Simulation summary

Task: estimate the PBE result for rhombohedral bismuth.
Answer: V/N 37 Å3/atom
As measured, it has a volume of 35.07 Å³/atom (78 K, diffraction).

Q: What does PBE give for Nb2CN (Imm2) (+3% biaxial strain in the (010) plane)?
A: The V/N is 12 Å3/atom.

Q: What does RPBE give for trigonal silver indium sulfide (AgInS2) (P3m1)?
A: The V/N is 27 Å3/atom.
Experimentally, AgInS2 (R-3m) has a volume of 19.76 Å³/atom (diffraction).

Q: What does PBE give for tetragonal SrFeCO2 (P4/mmm) (ferromagnetic order)?
A: The V/N is 12 Å3/atom.